Simulation summary

LDA run on Ni4AgZn5 (P4/mmm), +0.75% uniaxial strain along [110] finished: calculated band gap = 0.00 eV
PBE run on CaMgNb2P4 (P4/mmm), on the lattice of CaMgTi2P4 finished: bulk modulus = 110 GPa
PBE run on ZnNb2Se6 (P42/mnm) finished: lattice constant a = 6.214 Å, lattice constant c = 11.13 Å, density = 5.601 g/cm³, mean distance to the nearest neighbour = 2.560 Å
LDA run on In5P2As2Sb (Imm2), +3% biaxial strain in the (001) plane, other dimensions held finished: energy relative to the unstrained cell = 19.17 meV/atom, mean in-plane stress, positive in tension = 3.465 GPa
GFN1-xTB (tight binding) run on Ga3AlP2As2 (Pmm2) finished: volume = 22.7 Å³/atom
MACE-MPA-0 (machine-learned potential) run on WReO6 (P4/mmm) finished: bulk modulus = 210 GPa
PBEsol run on Na2MgSn (P63/mmc), -1% uniaxial strain along [0001] finished: lattice constant a = 5.024 Å, lattice constant c = 9.859 Å, density = 2.913 g/cm³, mean distance to the nearest neighbour = 3.073 Å, shortest distance from Mg to its first shell of neighbours = 2.900 Å, longest distance from Mg to its first shell of neighbours = 2.900 Å; vs experimental value: unstrained Na2MgSn (P63/mmc): a = 5.049, c = 10.095 Å (293 K, diffraction)
r2SCAN+D3(BJ) run on YTlO3 (R32) finished: mean electron mass = 0.29 m_e